## intermetallic TiNb5W2Al4 in I4mm, [110]–[001] shear strain: +1.2%
MACE-MPA-0 (machine-learned potential) results
remark: doubtful: the cells may differ in a second way, such as a distortion that only some of them made, so their differences needn't come from the stated change
minimum optical phonon frequency ω_min at the Γ point (imaginary modes negative): -38.68 cm^-1

## BaPO3 in Fm-3m
SevenNet-l3i5 (machine-learned potential) results
minimum optical phonon frequency ω_min at the Γ point (imaginary modes negative): -576.8 cm^-1

## Rb2K2Sr3CaSb4 in Fmm2
r²SCAN results
remark: without LO-TO splitting
highest phonon wavenumber at q = 0 (without LO–TO splitting): 187 cm^-1

## molybdenum phosphide (MoP) in P-6m2, +0.8% strain applied along the [1-100] axis
r²SCAN results
remark: without LO-TO splitting
highest phonon wavenumber at q = 0 (without LO–TO splitting): 409 cm^-1
measured: unstrained MoP (P-6m2): highest zone-centre phonon 409 cm⁻¹ (single crystal, Raman at room temperature)

## rhombohedral KNbO3 in R3m
LDA results
volume per atom: 12 Å^3/atom
measured: KNbO3 (P4mm): volume 12.98 Å³/atom (diffraction)

## Cu2CoCrO4 in C2/m
PBEsol+SOC results
max. atomic spin moment ms: 2.611 μB
largest magnitude of the atomic orbital moment μL: 0.027 μB

## intermetallic MnCoPtNi in Pmmm, -0.75% (001) biaxial strain
MVS results
magnetic moment per atom: 1.7 μ_B/atom

## tungsten molybdenum carbide (WMo2C3) in Amm2
PET-OMat-S (machine-learned potential) results
enthalpy of formation: -0.2 eV atom⁻¹